First-principles data

When LaTa4O12 in Im-3m is calculated with DFT (r2SCAN), the volume is 14.4 Å^3/atom.
When ZrNiCuZn in F-43m is calculated with DFT (r2SCAN), the volume is 14.3 Å^3/atom.
We ran HSEsol on Ag2Al2Te3Se in C2, No. 5 and found that its volume is 28.3 Å^3/atom.
We ran DFT (r2SCAN) on Er2CuGe4O12 in P-1 and found that its volume is 13.0 Å^3/atom. As measured, it has a volume of 13.07 Å³/atom (diffraction).
We ran DFT (r2SCAN) on RuIrO4 in Cmmm, No. 65 and found that its volume is 10.5 Å^3/atom.
When K3In4Bi4 in C2/m, No. 12 is calculated with r²SCAN+rVV10, the volume is 36.2 Å^3/atom.
We ran DFT (r2SCAN) on Ti6GeC4As in P-6m2 and found that its volume is 12.2 Å^3/atom.
We ran DFT (r2SCAN) on Ba3IrO6 in C2/m, No. 12 and found that its volume is 16.8 Å^3/atom.
When SrCuP in P63/mmc, No. 194 is calculated with DFT (r2SCAN), the volume is 20.7 Å^3/atom.
We ran DFT (r2SCAN) on SrRhBi2 in Cmcm, No. 63 and found that its volume is 28.8 Å^3/atom.
We ran r²SCANh on VO in Pmmn and found that its volume is 9.8 Å^3/atom. As measured, VO (Fm-3m) has a volume of 8.74 Å³/atom (diffraction).
We ran DFT (r2SCAN) on Mo2CrIr5 in Amm2, No. 38 and found that its volume is 14.2 Å^3/atom.
We ran DFT (r2SCAN) on HgIn4Te3 in P2/c and found that its volume is 30.1 Å^3/atom.
When In4PS3 in I4/mmm, No. 139 is calculated with r²SCAN+rVV10, the volume is 21.4 Å^3/atom.
We ran DFT (r2SCAN) on SrAg2GeTe4 in I222, No. 23 and found that its volume is 31.6 Å^3/atom.
We ran DFT (r2SCAN) on PaHfCo2 in P21/m, No. 11 and found that its volume is 16.8 Å^3/atom.